GGA-PBE run on CrMoN2 (P-3m1) (remark: doubtful) finished: cell parameter a = 2.794 Å, c = 5.395 Å, mass density = 8.009 g/cc, mean NN distance = 2.073 Å, shortest Mo nearest-neighbour distance = 2.167 Å, maximum first-shell Mo–neighbour separation r_max = 2.167 Å
GGA-PBEsol run on HfTi3O8 (C222), -2% biaxial strain in the (001) plane finished: cell parameter a = 5.289 Å, unit-cell parameter b = 9.643 Å, c = 5.527 Å, mass density = 5.303 g/cc, mean NN distance = 1.934 Å, shortest Ti nearest-neighbour distance = 1.907 Å
GGA-PBE run on IrRh2Co9 (P-62m), +0.75% biaxial strain in the (0001) plane finished: cell parameter a = 4.536 Å, c = 8.155 Å, mass density = 10.61 g/cc, mean NN distance = 2.502 Å, shortest Rh nearest-neighbour distance = 2.610 Å, maximum first-shell Rh–neighbour separation r_max = 2.619 Å
GGA-PBEsol run on K3W4N12 (Im-3m), at 8 GPa finished: cell parameter a = 7.868 Å, mass density = 6.960 g/cc, mean NN distance = 2.096 Å, mean distance d_avg of the 2 nearest atoms from the N site = 1.967 Å
LDA run on GaAlAsSb (P3m1) finished: cell parameter a = 4.127 Å, c = 6.815 Å, mass density = 4.846 g/cc, mean NN distance = 2.490 Å
GGA-PBEsol run on Ba2SrTi3O9 (P4mm), +0.8% biaxial strain in the (001) plane finished: cell parameter a = 3.968 Å, c = 11.87 Å, mass density = 5.775 g/cc, mean NN distance = 2.096 Å, shortest O nearest-neighbour distance = 1.844 Å, maximum first-shell O–neighbour separation r_max = 1.987 Å
r²SCAN+D3(BJ) run on AlB3N4 (Imm2) finished: cell parameter a = 2.621 Å, unit-cell parameter b = 27.46 Å, c = 4.471 Å, mass density = 2.383 g/cc, mean NN distance = 1.495 Å, shortest B nearest-neighbour distance = 1.401 Å
GGA-PBE run on La2MoO6 (I-42m) finished: cell parameter a = 4.314 Å, c = 16.24 Å, mass density = 5.161 g/cc, mean NN distance = 2.071 Å [observed: a = 4.089, c = 15.99 Å (diffraction)]